Simulation summary

Compound	Symmetry	System	experimental value	Method	Remark	Result
ScGaN₂	No. 59	-	-	revPBE0+SOC	-	calculated smallest direct gap 3.475 eV
CdHg2Zn2S5	R3m	on the lattice of MgHg2Zn2S5	-	r²SCAN	-	calculated smallest direct gap 0.943 eV
Ba₃Mg₂Cu₂Bi₄	No. 164	-	-	evGW@r2SCAN	-	calculated smallest direct gap 0.353 eV
NaLuO2	P63/mmc	at 4 GPa	-	HSE	-	calculated smallest direct gap 5.570 eV
AgCuIn₂Te₄	No. 121	-2% biaxial strain in the (001) plane	-	B3LYP	-	calculated smallest direct gap 0.975 eV
MgS	No. 136	-	-	DSH	-	calculated smallest direct gap 5.479 eV
CaCAs₂	No. 166	-	-	r²SCAN	-	calculated smallest direct gap 0.914 eV
Ba2Sc2O5	P4/mmm	at 3 GPa	-	HSE	-	calculated smallest direct gap 2.987 eV
SnSi₂Ge₃	No. 156	-1.5% biaxial strain in the (0001) plane	-	r²SCAN	doubtful: the gap is so narrow that the bands may be crossed or inverted	calculated smallest direct gap 0.016 eV
Ca₂Nb₂O₇	No. 36	on the lattice of Sr2Nb2O7	-	HSE	-	calculated smallest direct gap 4.690 eV
Na₂Be₂PAs	No. 187	-	-	SOGGA11-X	-	calculated smallest direct gap 3.920 eV
Sn3NO4F3	R3	-	-	DD-r2SCANH	-	calculated smallest direct gap 3.987 eV
Cu2SiS3	Cmc21	+1.5% biaxial strain in the (010) plane	unstrained Cu2SiS3 (Cc): band gap = 2.56 eV (powder)	HISS	-	calculated smallest direct gap 3.043 eV
KNaMg2Si4O10F2	C2/m	-4.5% uniaxial strain along [100]	-	GGA-PBEsol	-	calculated smallest direct gap 5.249 eV
cristobalite-type BAsO₄	-	+1.2% biaxial strain in the (110) plane	-	HSE	-	calculated smallest direct gap 7.191 eV; energy relative to the unstrained cell 1.101 meV/atom; mean in-plane stress, positive in tension 1.644 GPa
CsLi2SeCl	I4mm	-	-	RS-DDH	-	calculated smallest direct gap 5.175 eV
Li₃Ti₃Ir₃SnSi₂	No. 44	+2.25% biaxial strain in the (100) plane	-	DSH	-	calculated smallest direct gap 1.733 eV
BeTe	P42/mnm	-	BeTe (zinc blende, F-43m): smallest direct gap = 4.1 eV (300 K, optical reflection)	r²SCAN	-	calculated smallest direct gap 2.593 eV
chalcopyrite MgSiAs₂	No. 122	-	optical gap = 1.83 eV (at an unstated temperature)	mBEEF	-	calculated smallest direct gap 1.822 eV
KLiCdTe2	P3m1	-	-	TM	-	calculated smallest direct gap 1.211 eV
In3P2As	Imm2	-	-	AM05+SOC	-	calculated smallest direct gap 0.176 eV
ScBN₂	No. 160	-	-	PBEsol0	-	calculated smallest direct gap 3.942 eV
Cs₂RbScF₆	No. 225	-	-	DD-RSH-CAM	-	calculated smallest direct gap 12.81 eV
Ge2Si	P3m1	-	-	DFT-LDA	-	calculated smallest direct gap 0.700 eV